{"formula": "Rb2GaScO4", "sg": "P2/m", "xc": "r2SCAN+D3(BJ)", "remark": "without LO-TO splitting", "top zone-centre optical mode [cm⁻¹]": 561}
{"formula": "ZnIn2GeO6", "sg": "P-3m1", "case": "on the lattice of ZnGa2GeO6", "xc": "rVV10", "remark": "without LO-TO splitting", "top zone-centre optical mode [cm⁻¹]": 694}
{"formula": "InGaS3", "sg": "Cmc21", "case": "-1% uniaxial strain along [100]", "xc": "r2SCAN+D3(BJ)", "remark": "without LO-TO splitting", "top zone-centre optical mode [cm⁻¹]": 394}
{"formula": "SbNbO4", "sg": "Cmc2_1", "case": "(001) biaxial strain, ε = +0.8%", "xc": "PBEsol", "remark": "without LO-TO splitting", "top zone-centre optical mode [cm⁻¹]": 866}
{"formula": "Ru2AlSi", "sg": "Fm-3m", "case": "-0.5% uniaxial strain along [110]", "xc": "HSE06", "remark": "without LO-TO splitting", "top zone-centre optical mode [cm⁻¹]": 367}
{"formula": "Sc2Pd2PBiO2", "sg": "P4mm", "xc": "r2SCAN", "remark": "without LO-TO splitting", "top zone-centre optical mode [cm⁻¹]": 549}
{"formula": "MnAlSn", "sg": "Pnma", "case": "+1.6% biaxial strain in the (001) plane, other dimensions held", "xc": "PET-OMat-S (machine-learned potential)", "remark": "without LO-TO splitting", "top zone-centre optical mode [cm⁻¹]": 341}
{"formula": "β-copper(I) aluminate", "xc": "PBEsol", "remark": "without LO-TO splitting", "top zone-centre optical mode [cm⁻¹]": 798, "measured": "CuAlO2 (delafossite, R-3m): highest zone-centre phonon 767 cm⁻¹ (powder, Raman spectroscopy)"}
{"formula": "TiNbVW", "sg": "F-43m", "case": "(001) biaxial strain, ε = +1.5%", "xc": "PET-OMAD-S (machine-learned potential)", "remark": "without LO-TO splitting", "top zone-centre optical mode [cm⁻¹]": 259}
{"formula": "CuBiS2", "sg": "I-42d", "xc": "PET-OMAD-S+D3(BJ) (machine-learned potential)", "remark": "without LO-TO splitting", "top zone-centre optical mode [cm⁻¹]": 305}
{"formula": "ZrWB4", "sg": "Immm", "xc": "PBEsol", "remark": "without LO-TO splitting", "top zone-centre optical mode [cm⁻¹]": 846}
{"formula": "Mg2Zn3S4Te", "sg": "R3m", "case": "(0001) biaxial strain, ε = -0.75%", "xc": "PBEsol", "remark": "doubtful: differences from other cells or methods may come from unequal k-meshes, smearings or other settings; without LO-TO splitting", "top zone-centre optical mode [cm⁻¹]": 385}